Simulation summary

Compound	Symmetry	System	Method	Remark	V/N [Å^3/atom]	experimental value
ZrV2C	Cmcm	-	SevenNet-0 (machine-learned potential)	doubtful: it relaxed to a cell whose proportions differ from the given one's by over 8%	13.4	-
monoclinic Ga₂PtPdLa₂N₂	P2₁/m	(2,2) superlattice	DFT-r2SCAN	-	17.6	-
orthorhombic Cd₂SiGeN₄	P222₁	(2,2) superlattice	DFT-r2SCAN	-	12.5	-
HfTiCo2Pd2In2	P4mm	1 + 1 superlattice	DFT-PBEsol	-	15.3	-
trigonal Ir₂TeSeF₂	P3m1	(2,2) superlattice	HSE06+D3	-	18.0	-
orthorhombic AuSc	Pmma	-	DFT-r2SCAN	-	19.4	AuSc (Pm-3m): volume = 19.14 Å³/atom (diffraction)
cubic CaTiO3	Pm-3m	-	DFT-PBEsol	-	11.4	CaTiO3 (Pnma): volume = 11.17 Å³/atom (diffraction)
tetragonal LaCaTeSe	P4/mmm	(1,1) superlattice	HSE12	-	30.5	-